First-principles data

DFT (r2SCAN) gives CuPt (#123) a cell volume per atom of 13.5 Å^3/atom.
DFT (r2SCAN) gives Ba7Ga(BO3)6 (R-3) a cell volume per atom of 14.7 Å^3/atom.
DFT (r2SCAN) predicts that Zr2Ti3Al (P-62c) has a cell volume per atom of 19.0 Å^3/atom.
DFT (r2SCAN) predicts that B2Pt8Zn (#12) has a cell volume per atom of 13.9 Å^3/atom.
DFT (r2SCAN) gives K2NpPuN4 (P2/m) a cell volume per atom of 17.0 Å^3/atom.
DFT (r2SCAN) predicts that Mo4V5W2 (#12) has a cell volume per atom of 14.6 Å^3/atom.
DFT (r2SCAN) gives CuGaSrZn (#160) a cell volume per atom of 21.9 Å^3/atom.
In experiments on C3H10N10O (P-1), the volume is 9.24 Å³/atom (diffraction). r2SCAN+rVV10 gives C3H10N10O (P-1) a cell volume per atom of 8.5 Å^3/atom.
DFT (r2SCAN) predicts that La3Co2Ge4 (C2/m) has a cell volume per atom of 22.4 Å^3/atom.
r2SCAN+rVV10 gives I3SbSr3 (#221) a cell volume per atom of 41.8 Å^3/atom.
DFT (r2SCAN) gives O3RhSc (#14) a cell volume per atom of 10.4 Å^3/atom.
DFT (r2SCAN) predicts that Cu2FePt (#25) has a cell volume per atom of 12.8 Å^3/atom.